First-principles data

## NaSrHg (space group I4/mmm)
r2SCAN+rVV10 results
bulk modulus: 23 GPa

## TiVB2 (space group Amm2)
DFT (r2SCAN) results
bulk modulus: 247 GPa

## tetragonal Sc5SiSe4 (space group I4/m, tetragonal)
DFT (r2SCAN) results
bulk modulus: 83 GPa

## zinc-blende ZnSe (space group F-43m)
DFT (r2SCAN) results
bulk modulus: 65 GPa
measured: bulk modulus 62.4 GPa (zincblende)

## orthorhombic MgPd4Pt (space group Cmmm, orthorhombic)
DFT (r2SCAN) results
bulk modulus: 171 GPa

## orthorhombic CaIrSn (space group Pnma, orthorhombic)
r2SCAN+rVV10 results
bulk modulus: 102 GPa

## orthorhombic Cs2WSe4 (space group Pnma, orthorhombic)
r2SCAN+rVV10 results
bulk modulus: 16 GPa

## tetragonal Ca4MnO5 (space group I4/m, tetragonal)
r2SCAN+U results
bulk modulus: 123 GPa

## Sm3GaO6 (space group Cmc21)
r2SCAN+rVV10 results
bulk modulus: 149 GPa

## monoclinic AgRhS2 (space group P2_1/m, monoclinic)
r2SCAN+rVV10 results
bulk modulus: 102 GPa

## monoclinic MgB2O4 (magnesium metaborate) (space group C2/c, monoclinic)
r2SCAN+rVV10 results
bulk modulus: 174 GPa

## YGaS3 (space group Cmc21)
r2SCAN+rVV10 results
bulk modulus: 35 GPa

## half-Heusler NdPdBi
DFT (r2SCAN) results
bulk modulus: 81 GPa

## rhombohedral TlLaSe2 (space group R-3m, rhombohedral)
r2SCAN+rVV10 results
bulk modulus: 41 GPa

## monoclinic Mg2TiO4 (dimagnesium titanate) (space group C2/m, monoclinic)
DFT (r2SCAN) results
bulk modulus: 147 GPa
measured: Mg2TiO4 (cubic inverse spinel, Fd-3m): bulk modulus 148 GPa (powder, 300 K, high-pressure XRD)

## WC-type niobium(III) nitride
DFT (r2SCAN) results
bulk modulus: 332 GPa
measured: NbN (hexagonal epsilon-NbN, P63/mmc): bulk modulus 373.3 GPa (ceramic, 300 K, ultrasonic interferometry)